CsHgZnSe2 (space group Cmme)
functional: MACE-MPA-0 (machine-learned potential)
lowest optical-branch frequency at the BZ center (negative for an imaginary mode): -79.25 cm-1

MgCd4Zn3S8 (space group P3m1), +1.6% uniaxial strain along [0001]
functional: PBEsol
volume per atom: 23 Å^3/atom

Cd5SnS5Se (space group P3m1)
functional: MACE-MPA-0 (machine-learned potential)
volume per atom: 22 Å^3/atom

NbWOs6 (space group P-3m1)
functional: PET-OMat-S (machine-learned potential)
volume per atom: 15 Å^3/atom

KBa2BiO5 (space group Immm)
functional: HSE06
effective mass of electrons: 0.67 m₀

Ag3TlZrS4 (space group P-43m), -0.5% biaxial strain in the (001) plane
functional: LAK
calculated Eg (direct): 2.849 eV

CrB-type tantalum monoboride
functional: SOGGA
volume per atom: 11 Å^3/atom
lab value: volume 11.21 Å³/atom (diffraction)

BaCa3Rh6Cu2 (space group R3m), -3.6% uniaxial strain along [0001], other dimensions held
functional: r²SCAN+SOC
density of states N(E) averaged over approximately EF ± 0.4 eV: 0.818 states/eV per atom

U3As4 (space group I-43d)
functional: HSEsol
magnetization M: 0.9 μ_B/atom
lab value: saturation moment per atom 0.784 μB (Th3P4 type)

monoclinic indium tantalate, +2.25% shear strain between [100] and [010]
functional: r2SCAN
mean nearest-neighbour (NN) spacing: 1.964 angstrom
d_min(Ta–first shell): 1.892 angstrom
longest Ta–X distance (X = first-shell neighbor): 2.155 angstrom

Cd4ZnS4Se (space group R3m)
functional: r2SCAN
lattice parameter a: 4.126 angstrom
unit-cell edge length c: 50.67 angstrom
mass density: 4.817 g/cm3
mean nearest-neighbour (NN) spacing: 2.494 angstrom

LuCl3 (space group P63/m)
functional: HSE06+D3
remark: doubtful: it relaxed to a cell whose proportions differ from the given one's by over 8%
volume per atom: 28 Å^3/atom

In2Zr2Se3S3 (space group Pm), +1% biaxial strain in the (001) plane
functional: PBEsol
volume per atom: 24 Å^3/atom

In2HfZrF10 (space group Cm), on the lattice of In2ZrTiF10
functional: PBEsol
calculated electronic band gap: 3.2 eV

CSe2 (carbon diselenide) (space group Cmce), at 0.5 GPa
functional: r²SCAN+D3(BJ)
calculated electronic band gap: 1.9 eV

Sc3CP (space group Cmcm)
functional: r²SCAN-L
calculated electronic band gap: 0.0 eV

In5GaP6 (space group P3m1), -2% biaxial strain in the (0001) plane
functional: r2SCAN
volume per atom: 24 Å^3/atom

MoRu4Cu (space group I422), on the lattice of MoCo4Cu
functional: WC
density of states N(E) averaged over approximately EF ± 0.2 eV: 0.985 states/eV per atom

Co6Fe3Al2In (space group Immm), -0.75% uniaxial strain along [100]
functional: HSE06
density of states N(E) averaged over approximately EF ± 0.4 eV: 0.321 states/eV per atom
near-EF spin polarization: -23.78 %
max. atomic spin moment ms: 3.210 Bohr magnetons

Ba2TiOS3 (space group Immm)
functional: PBEsol
lowest optical-branch frequency at the BZ center (negative for an imaginary mode): -373.5 cm-1

Cd3Hg2SSe4 (space group R3m)
functional: r2SCAN
E_form: -0.5 eV atom⁻¹

SrVF6 (space group R-3m), spins alternating (10-11) planes
functional: B3LYP
calculated electronic band gap: 3.4 eV

LuFeGe2 (space group Cmcm), -4.5% biaxial strain in the (001) plane, other dimensions held
functional: MACE-MPA-0 (machine-learned potential)
strain energy: 36.22 meV/atom
mean in-plane stress σ∥ (positive = tensile): -8.992 GPa

SnSTe (space group P-6m2)
functional: r²SCAN+rVV10
density of states N(E) averaged over approximately EF ± 0.2 eV: 0.379 states/eV per atom

LaCuPb (space group P63mc), +0.75% biaxial strain in the (10-10) plane
functional: r2SCAN
density of states N(E) averaged over approximately EF ± 0.2 eV: 0.204 states/eV per atom
strain energy: 0.971 meV/atom
mean in-plane stress σ∥ (positive = tensile): 0.799 GPa

Nb3B4 (space group Immm), +1% biaxial strain in the (100) plane
functional: HSE06
density of states N(E) averaged over approximately EF ± 0.2 eV: 0.262 states/eV per atom
strain energy: 4.147 meV/atom
mean in-plane stress σ∥ (positive = tensile): 6.312 GPa

CaLaFe4Si4 (space group P4/mmm), on the lattice of CaLaFe4Ge4
functional: SevenNet-0 (machine-learned potential)
compression modulus: 44 GPa

Sn5S2Se2Te (space group R3m), -0.8% biaxial strain in the (10-10) plane
functional: GAM
calculated Eg (direct): 0.768 eV

Pd4AuNiSn4 (space group Pm)
functional: HSE06
E_form: -0.5 eV atom⁻¹

LuBiO4 (space group P2/c)
functional: PBEsol+D3
remark: doubtful: it includes the strain energy of another functional's geometry
E_form: -2.2 eV atom⁻¹

Pt10CoNi (space group P2/m)
functional: PET-OMat-S (machine-learned potential)
remark: not the ground state
E_form: 0.0 eV atom⁻¹

MgFe2Pd9 (space group P4/mmm)
functional: PBEsol
density of states N(E) averaged over approximately EF ± 0.4 eV: 0.872 states/eV per atom
near-EF spin polarization: -23.06 %
max. atomic spin moment ms: 3.267 Bohr magnetons